Sc3Sb2Se (Immm) / the bands' velocities (r2SCAN, with PBEsol's spin-orbit correction) / Drude plasma energy at the r2SCAN level, with any correction for the spin-orbit interaction 3.70 eV
orthorhombic CaCu$_{6}$In$_{6}$ (Immm) / r²SCAN / net magnetization 0.00 μB/atom
tetragonal Y$_{5}$AgTe$_{4}$ (I4/m) / r2SCAN+rVV10 / density 6.19 g/cc / energy above the convex hull of competing phases 21 meV per atom / cohesive energy 4.80 eV/atom / density of states at the Fermi level 0.33 per eV per atom
tetragonal La$_{3}$ZrPd$_{12}$ (P4/mmm), (114) surface plane / r²SCAN / E$_{vac}$ − E$_{F}$ 3.76 eV
tetragonal RePd (P4/mmm), (101) surface plane / r²SCAN / E$_{vac}$ − E$_{F}$ 5.28 eV
HoNiO3 (Pnma) / r²SCAN / mean atomic volume 10.4 Å³ per atom; vs experiment: volume 10.60 Å³/atom (diffraction)
monoclinic Zn$_{3}$Mo$_{2}$O$_{9}$ (P2$_{1}$/m) / phonons at Γ and the response to a field (r2SCAN+U) / static permittivity entered in the AMSET transport calculation 8.9 / polar phonon effective energy ħω_eff 46 meV
tetragonal AgAlGeSe$_{4}$ (I$\bar{4}$) / AMSET without the carriers' screening of phonons (r2SCAN's bands fitted to HSE06's, with spin-orbit coupling) / hole mobility at 600 K (AMSET) 4 cm2/V·s / maximum p-type power factor at 600 K from AMSET 13.2 μW/(cm K²) / S (AMSET, p = 10¹⁹ cm⁻³, T = 600 K) 577 μV/K / p-type zT_max at 600 K for an assumed κ$_{lat}$ 0.63 / hole mobility μ$_{h}$ at 600 K along the second-highest-mobility axis (AMSET) 4 cm2/V·s / intrinsic hole–polar-phonon scattering rate at 600 K 236.3 per ps
LiInMo2O8 (C2/c) / Boltzmann equation in r2SCAN / wave-like tunneling fraction of the lattice thermal conductivity at 300 K from the Boltzmann transport equation with r2SCAN 12.99 % / highest-to-lowest directional ratio of lattice thermal conductivity κ$_{l}$ at 300 K obtained by solving the BTE with r2SCAN force constants 1.48 / r2SCAN BTE phonon thermal conductivity κ$_{ph}$ in the direction of poorest heat conduction at 300 K 3.03 W/(m K) / r2SCAN BTE mode-averaged phonon linewidth normalized by frequency at 300 K 2.53 % / lattice thermal conductivity (κ$_{xx}$ + κ$_{yy}$ + κ$_{zz}$)/3 at 300 K in r2SCAN 3.66 W/(m K)
orthorhombic Ta$_{6}$Nb$_{5}$Rh (Immm), (011) surface plane / r²SCAN / E$_{surf}$ 2.75 J/m2
orthorhombic Ba$_{3}$WN$_{4}$ (Pbca) / HSEsol / E$_{f}$ -1.03 eV/atom
Zn2SnGeAs4 (I-4) / r²SCAN / E$_{f}$ -0.24 eV/atom